Y3PdCd2 [P-3m1] was studied in rev-vdW-DF2, where its computed band-gap energy equals 0.0 eV. Within evGW0@r²SCAN, Cs2NaCrF6 [Fm-3m] is found to have a computed band-gap energy of 7.9 eV. Cu4ZnHgGe2S2Se6 [Cm] (ε_biax = -1.5% in the (001) plane) was studied in SCAN0, where its computed band-gap energy equals 1.6 eV. Within WC, KLaHf2O6 [Amm2] is found to have a computed band-gap energy of 3.5 eV. Rh5TlAl4 [P4/mmm] ([100], [001] shear strain component = +3.6%) was studied in HSE03, where its computed band-gap energy equals 0.0 eV. Within hybrid DFT (HSE06), Zn5Al2 [I4/mmm] (at p = 2.5 GPa) is found to have a computed band-gap energy of 0.0 eV. BeSn2ZnTe4 [C2/m] (-1% biaxial strain in the (001) plane) was studied in MS0, where its computed band-gap energy equals 0.0 eV. In experiments on unstrained AgGaS2 (I-42d), the band gap is 2.58 eV. AgGaS2 [P3m1] (-1.5% [11-20] uniaxial strain) was studied in GW (G₀W₀@HSE06), where its computed band-gap energy equals 1.8 eV. Within rev-vdW-DF2, VSnS2Se2 [C2/m] is found to have a computed band-gap energy of 0.0 eV. Within MS-B86bl, K2MnGeF6 [R-3] (+2% biaxial strain in the (0001) plane) is found to have a computed band-gap energy of 2.6 eV. When unstrained SrTiO3 (perovskite, I4/mcm) is measured, the band gap is 3.26 eV (single crystal, 3 K, optical absorption). antiferrodistortive SrTiO3 ((110)-plane biaxial strain: +1.5%, cell clamped out of plane) was studied in AK13, where its computed band-gap energy equals 2.3 eV. B19 TiPd [Pmma] was studied in SOGGA, where its computed band-gap energy equals 0.0 eV. As measured, unstrained BN (zinc blende, F-43m) has a band gap of 6.1 eV (indirect). c-BN ((111)-plane biaxial strain: +2%, cell clamped out of plane) was studied in TPSS, where its computed band-gap energy equals 4.5 eV. double perovskite Ca2LaNbO6 (+1% [001] uniaxial strain) was studied in M05-2X, where its computed band-gap energy equals 8.2 eV. Zr2ScRh3 [Immm] (fixed Zr2TiRh3 cell) was studied in DFT (r2SCAN), where its computed band-gap energy equals 0.0 eV. Within hybrid DFT (HSE06), Ti2HfIr2CoAl2 [P-4m2] is found to have a computed band-gap energy of 0.0 eV. Bi3S3O2 [I4/mmm] (at 1 GPa) was studied in GW (G₀W₀@HSE06), where its computed band-gap energy equals 0.9 eV. In2Se [Fmm2] (at 1.5 GPa) was studied in hybrid DFT (HSE06), where its computed band-gap energy equals 0.0 eV. CdZn3GeO6 [R3m] was studied in hybrid DFT (HSE06), where its computed band-gap energy equals 1.3 eV. HfRuGe [Pnma] (ε_biax = +0.5% in the (100) plane) was studied in hybrid DFT (HSE06), where its computed band-gap energy equals 0.0 eV. Measurements on Nb2Ge (phase not stated) find a band gap of 0 eV (a metal, no gap). Nb2Ge [I4/mmm] was studied in TPSS, where its computed band-gap energy equals 0.0 eV. C2CdN2Se2 [P2_1/c] was studied in HSE06+D3(BJ), where its computed band-gap energy equals 3.7 eV. Within DFT (PBEsol), BaBe2ZnB2O6F2 [P-3] is found to have a computed band-gap energy of 5.2 eV. Within hybrid DFT (HSE06), AlB2-type ZrB2 [P6/mmm] (-3% [1-100] uniaxial strain, lateral dimensions fixed) is found to have a computed band-gap energy of 0.0 eV. NbTe [P6_3/mmc] (ε_biax = +1% in the (11-20) plane) was studied in DFT (PBEsol), where its computed band-gap energy equals 0.0 eV. Within GW (G₀W₀@HSE06), SiCl4 [I-43m] is found to have a computed band-gap energy of 9.6 eV. Within r²SCAN+rVV10, WTa6 [I4/mmm] is found to have a computed band-gap energy of 0.0 eV. Within DD-r²SCANH, Ca2PbI6 [P-31m] is found to have a computed band-gap energy of 4.9 eV. Within DFT (PBEsol), SrMgZnF6 [P312] (-1% biaxial strain in the (0001) plane) is found to have a computed band-gap energy of 5.3 eV. B6PBi3Sb2 [P3m1] (+2.4% [1-100] uniaxial strain, lateral dimensions fixed) was studied in hybrid DFT (HSE06), where its computed band-gap energy equals 0.4 eV. BaHgAsF [P4/nmm] was studied in DFT (r2SCAN), where its computed band-gap energy equals 0.0 eV. Ba3ZrTi2O9 [Pmm2] (at 6 GPa) was studied in DFT (r2SCAN), where its computed band-gap energy equals 2.6 eV.